DFT results

crystal, symmetry, case, expt., theory, remark, result
Ti4CuAl5, "P3m1, no. 156", "Cd-for-Al substitution (Cd_{Al}) (site 4 of 5), 1 in 20", -, DFT (PBEsol), -, density of states within about 0.4 eV of the Fermi level 0.789 states/eV per atom
GeBi3O7, "C2221, no. 20", -, -, r2SCAN meta-GGA, -, density of states within about 0.4 eV of the Fermi level 0.273 states/eV per atom
Hf3Ti4N7, "I4mm, no. 107", "Zr-for-Ti substitution (Zr_{Ti}) (site 4 of 4), 12.5% Zr", -, HSE06 hybrid DFT, -, density of states within about 0.4 eV of the Fermi level 0.308 states/eV per atom
Ag2ZnIn2S5(010) slab, "Cm, no. 8", 7.9 Å film, -, PBEsol+D3, doubtful: it includes the strain energy of another functional's geometry, surface energy 0.7 J/m2
Pd3Pt3AlIn, C2/m, -, -, DFT (PBEsol), -, volume 15 Å³/atom
nickel cobaltite, "I41/amd, no. 141", "Au-for-Ni substitution (Au_{Ni}), 1 in 4", -, DFT (PBEsol), -, substitution energy 2.6 eV
Cs4TlBi3, Pmm2, "neutral F interstitial, 32-atom cell, from the pure elements", -, DFT-LDA, -, defect formation energy -4.5 eV
Heusler NbCo2Al, "Fm-3m, no. 225", -, ordered moment 0.67 μB (for Co), GAM, -, density of states within about 0.4 eV of the Fermi level 0.410 states/eV per atom; largest spin moment on one atom 1.145 μB
Ni2Cu(001) slab, "C2/c, no. 15", 10.1 Å film, -, DFT (PBEsol), -, net moment 0.3 μB/atom
Y6Zn5Al(010) slab, "Cmmm, no. 65", 15.0 Å film, -, DFT (PBEsol), -, density of states within about 0.2 eV of the Fermi level 0.888 states/eV per atom
Sr4HgPb2(0001) slab, "R-3m, no. 166", 9.2 Å film, -, r2SCAN meta-GGA, -, mean distance to the nearest neighbour 3.437 Å; distance between the film's outermost nuclei 6.808 Å; shortest distance between two atoms 3.404 Å
iron(II) niobate, "C2/m, no. 12", -, -, HSE06 hybrid DFT, -, lattice constant a 9.816 Å; lattice constant b 3.767 Å; lattice constant c 6.641 Å; density 5.012 g/cm³; mean distance to the nearest neighbour 1.861 Å; β of the conventional cell 114.3 °